Calculated properties

MgZnGa2S5 (P3m1); DFT-HSE06; computed smallest valence-to-conduction band separation at the same k-point: 0.36 eV; crystal density: 3.38 g/cc; ΔE vs. competing phases: 79 meV/atom
orthorhombic Ba4Cu5Ag (#38); DFT-PBEsol; K0: 24 GPa
ZrNb6Al5 (P6/mmm), (11-21) surface; DFT-r2SCAN; electron work function: 4.13 eV
tetragonal Hf2TaOs4In (#123); DFT-r2SCAN; shear modulus μ: 135 GPa; elastic modulus (E): 344 GPa
tetragonal Ac3Si6N11 (#113); DFT-r2SCAN; K0: 170 GPa
tetragonal Cs12HfSiTe2F16 (#123); r2SCAN+rVV10; volume: 25.4 Å3/atom
tetragonal Rb3Mg2BrCl6 (#139); DFT-HSE06; computed smallest valence-to-conduction band separation at the same k-point: 5.91 eV
rhombohedral Sb (R-3m); r2SCAN+rVV10; volume: 30.7 Å3/atom [measured: volume 30.20 Å³/atom (diffraction)]